Calculations on La4Ti3O8S4 (C2) with r²SCAN yield an average volume per atom of 16 Å3/atom.

Calculations on tetragonal In2NiSnTe (P4/mmm, tetragonal) with r2SCAN+rVV10 yield an average volume per atom of 25 Å3/atom.

With r2SCAN+rVV10, we obtain for monoclinic AuBr6Cs2Cu2 (C2/m, monoclinic) an average volume per atom of 31 Å3/atom.

With r²SCAN, we obtain for tetragonal La2Mg3Sc (P4/mmm, tetragonal) an average volume per atom of 29 Å3/atom.

With r²SCAN, we obtain for tetragonal Mg3Sn5 (P4/mmm, tetragonal) an average volume per atom of 24 Å3/atom.

Calculations on Rb2CaH2F2 (I4/mmm) with r²SCAN yield an average volume per atom of 20 Å3/atom.

Calculations on LaMgPd2Al (P4/nmm) with r²SCAN yield an average volume per atom of 21 Å3/atom.

Calculations on trigonal Ga2Zn7 (P-31m, trigonal) with r²SCAN yield an average volume per atom of 15 Å3/atom.

Calculations on monoclinic Ba19In9N9 (C2/m, monoclinic) with r2SCAN+rVV10 yield an average volume per atom of 31 Å3/atom. In experiments on it, the volume is 31.00 Å³/atom (293 K, diffraction).

With r²SCAN, we obtain for orthorhombic AuBa2Sr (Pnna, orthorhombic) an average volume per atom of 52 Å3/atom.

Calculations on monoclinic Cu6Ga3Zn (P21/m, monoclinic) with r²SCAN yield an average volume per atom of 13 Å3/atom.

With r²SCAN, we obtain for orthorhombic LaNi2Zn5 (Immm, orthorhombic) an average volume per atom of 16 Å3/atom.

With r2SCAN+rVV10, we obtain for monoclinic HfK2MnSe4 (P2/m, monoclinic) an average volume per atom of 25 Å3/atom.

With r²SCAN, we obtain for orthorhombic BaMnN2 (Cmce, orthorhombic) an average volume per atom of 16 Å3/atom.

With r2SCAN+U, we obtain for orthorhombic CaCuF4 (Cmc21, orthorhombic) an average volume per atom of 13 Å3/atom. In the lab, CaCuF4 (I4/mcm) shows a volume of 12.43 Å³/atom (diffraction).

Calculations on monoclinic AlLaMg11 (C2/m, monoclinic) with r²SCAN yield an average volume per atom of 23 Å3/atom.

Calculations on cubic Co3Sn7 (Im-3m, cubic) with r²SCAN yield an average volume per atom of 19 Å3/atom.

With r²SCAN, we obtain for hexagonal LuP3Zn3 (P63/mmc, hexagonal) an average volume per atom of 19 Å3/atom.

Calculations on cubic Au3Se4V (P-43m, cubic) with r2SCAN+rVV10 yield an average volume per atom of 26 Å3/atom.

Calculations on rhombohedral CaMg2Pd2Sn2 (R-3m, rhombohedral) with r²SCAN yield an average volume per atom of 22 Å3/atom.

Calculations on rhombohedral Mn3Se8V3 (R-3m, rhombohedral) with r²SCAN yield an average volume per atom of 22 Å3/atom.

Calculations on SrY2Ni4Ga2 (C2/m) with r²SCAN yield an average volume per atom of 19 Å3/atom.

With r²SCAN, we obtain for monoclinic MnPd4Pt (P2/m, monoclinic) an average volume per atom of 15 Å3/atom.

Calculations on hexagonal CaPd5 (P6/mmm, hexagonal) with r²SCAN yield an average volume per atom of 18 Å3/atom. Measurements on CaPd5 (P6/mmm) find a volume of 16.15 Å³/atom (diffraction).